Simulation summary

Ga3Al2N2As3 (R3m), (11-20) surface, 5.5 Å film | HSE | calculated smallest direct gap: 1.205 eV
CaI<sub>4</sub>Li<sub>2</sub> (#12) | HISS+SOC | calculated smallest direct gap: 5.219 eV
alpha-GaHO<sub>2</sub> (#62) | GGA-PBEsol | calculated smallest direct gap: 3.618 eV [expt.: GaHO2 (α, Pnma): optical gap 5.27 eV (direct allowed transition, sol-gel dip-coated film on quartz, UV-VIS absorption)]
cadmium iodide (#166), sheet, 3-layer-thick film | HISS | calculated smallest direct gap: 3.890 eV | hole mass (harmonic mean over directions): 0.756 m_e [expt.: CdI2 (P63mc): smallest direct gap 3.8 eV (at an unstated temperature, by optical reflectivity, on a single crystal)]